First-principles data

Hg₂As₃P (Pc) | DFT (r2SCAN) (remark: doubtful) | static dielectric constant: 19
CdPb3Ga4O10 (P1) | MS-B86bl | mean electron effective mass: 0.69 m_e
Ni₃Sn (I4/mmm) | TM | volume: 12 Å³/atom; vs lab value: Ni3Sn (Fm-3m): volume 13.37 Å³/atom (diffraction)
SnSi3 (P-3m1), +1.5% uniaxial strain along [0001] | DFT (r2SCAN) | energy relative to the unstrained cell: 2.832 meV/atom | uniaxial stress, positive in tension: 2.570 GPa